Calculated properties

| Compound | Symmetry | Functional | Remark | Formation energy [eV/atom] | experiment |
|---|---|---|---|---|---|
| FeMnP₂S₆ | C2, monoclinic | rev-vdW-DF2 | - | -0.39 | - |
| Al₂O₅Si | Cmcm, orthorhombic | DFT (PBE) | - | -2.81 | Al2O5Si (sillimanite, Pnma): formation enthalpy -2587.8 kJ/mol (298 K) |
| As₃Mg₆P | R3̄m, rhombohedral | DFT (PBEsol) | - | -0.45 | - |
| CuO₂Zn | P3m1, trigonal | SevenNet-0 (machine-learned potential) | - | -0.95 | - |
| Co₂HfV₂ | I4/mmm, tetragonal | MACE-MPA-0 (machine-learned potential) | - | 0.04 | - |
| KO₆ScZr₂ | Amm2, orthorhombic | SevenNet-l3i5 (machine-learned potential) | - | -2.98 | - |
| BaGe₂P₂ | I4/mmm, tetragonal | PET-MAD-S 1.6 (machine-learned potential) | - | -0.32 | - |
| Al₃GaIn₃Sb₇ | R3m, rhombohedral | MACE-MPA-0 (machine-learned potential) | - | -0.13 | - |
| In3SbBi2 | Pmm2 | LAK | doubtful: it includes the strain energy of another functional's geometry | 0.07 | - |
| As₅Ba₁₀Br₄Cl | R3̄m, rhombohedral | DFT (PBEsol) | - | -1.65 | - |
| HfS₄Sn | P3̄m1, trigonal | PBE+D3(BJ) | - | -1.11 | - |
| LuPO4 | P6422 | DFT (PBEsol) | - | -3.04 | LuPO4 (I41/amd): formation enthalpy -1956 kJ/mol (powder, 298.15 K, oxide-melt solution calorimetry) |